Simulation summary

| Compound | Space group | Case | Functional | Remark | Result | lab value |
|---|---|---|---|---|---|---|
| AlB2-type magnesium diboride | - | - | DFT (LDA) | - | volume 9 Å³/atom | volume 9.68 Å³/atom (diffraction) |
| LiLuNiSn | F-43m | - | DFT (LDA) | - | computed smallest direct gap 1.003 eV | - |
| In₃Ru | P4₂/mnm | - | DFT-PBEsol | - | computed band gap 0.2 eV | - |
| Co₃Cu₄Pt | P2/m | - | PET-OMat-S (machine-learned potential) | - | bulk modulus 164 GPa | - |
| Al₃PtTa₂ | R-3m | - | MACE-MPA-0 (machine-learned potential) | - | volume 15 Å³/atom | - |
| FeCoAl | P63/mmc | - | EV93 | - | density of states within about 0.2 eV of the Fermi level 0.750 states/eV per atom; spin polarisation near the Fermi level -44.65 %; largest spin moment on one atom 2.435 μB | - |
| C₁₃H₁₆Ru | P2₁2₁2₁ | external pressure of 2 GPa | r²SCAN+D3(BJ) | - | mean electron mass 3.37 m_e | - |
| Ti6CrMn5 | Cmmm | - | DFT-r2SCAN | doubtful | bulk modulus 80 GPa | - |